| Crystal | Symmetry | System | Theory | Remark | Result | experimental value |
|---|---|---|---|---|---|---|
| Al2LaSc2 | P4/mbm, #127 | - | SevenNet-l3i5 (machine-learned potential) | - | V/N 23.4 Å3/atom | - |
| manganese disulphide | P63mc, #186 | two-dimensional (2D) nanosheet, thickness of 2 layers | DFT-LDA | - | E_vac − EF 5.98 eV | - |
| hexagonal Mn3Sn | - | - | HSE06 hybrid DFT | - | DOS near EF (about ±0.4 eV) 0.504 states/eV per atom; spin polarization near the Fermi level -56.97 %; maximum local spin moment 4.141 μ_B | ordered moment = 3 μB (hexagonal, AB-stacked breathing kagome, for Mn, neutron diffraction) |
| N4Nb3V | P3m1, #156 | neutral vacant Nb site (site 3 of 3), 32 atoms/cell | GGA-PBEsol | - | DOS near EF (about ±0.4 eV) 0.548 states/eV per atom | - |
| LaCoPoO6 | P312 | - | GGA-PBEsol | - | isotropic shear modulus μ (Hill approximation) 52.98 GPa; Young's modulus (Voigt–Reuss–Hill average) 141.1 GPa; elastic constant C11 237.9 GPa; elastic constant C12 122.1 GPa; elastic constant C13 99.44 GPa | - |
| CoNi2Ta | I-4m2, #119 | (100) surface plane, film 5.4 angstroms in thickness | HSE06 hybrid DFT | - | DOS near EF (about ±0.2 eV) 0.628 states/eV per atom | - |
| CMo4N7Zr4 | Pm, #6 | neutral N self-interstitial, 32-site supercell, all Δμ = 0 relative to the elemental phases | GGA-PBEsol | - | E_form 0.41 eV | - |
| L12 TiCo3 | Pm-3m | Re substituting for Co, 8.33% Re | GGA-PBEsol | - | mean dopant–neighbour distance over the 12 closest atoms 2.563 angstrom; change in average atomic volume 1.779 % | - |
| AlCu2Ni | I-4m2, #119 | neutral vacant Cu site (site 1 of 2), 32 atoms/cell | vdW-DF | - | DOS near EF (about ±0.4 eV) 0.407 states/eV per atom | - |
| BaInVF6 | P3m1 | neutral Ba interstitial, 27-atom cell | B3LYP | - | computed largest eigenvalue gap in the neighborhood of the Fermi level 2.115 eV; computed energy of the lowest unoccupied state relative to the highest occupied state 0.656 eV; net spin magnetic moment per cell 8 μ_B; maximum local spin moment 2.263 μ_B | - |
| Ni3W4 | Cm, #8 | - | HSE06 hybrid DFT | - | computed band gap 0.00 eV | - |
| Sc3HfAl8 | Cm | neutral Al vacancy (site 4 of 4), 36-atom cell | MS-PBEl | - | DOS near EF (about ±0.4 eV) 0.561 states/eV per atom | - |
| CdAs2 | I4122 | Ir substituting for Cd, 1 in 8 | DFT-LDA | doubtful: it includes the strain energy of another functional's geometry | ΔE_sub 1.88 eV | - |
| RhCu5 | - | (010) film, about 7 Å thick | r2SCAN meta-GGA | - | E_vac − EF 4.72 eV | - |
| CaO6SrZr2 | I-42m, #121 | - | r2SCAN meta-GGA | - | mixing enthalpy with respect to I4/mcm SrZrO3 and I4/mcm CaZrO3 -0.412 meV per atom | - |
| Ti6CrMn2Ir3 | Cmmm | - | r2SCAN meta-GGA | - | computed band gap 0.00 eV | - |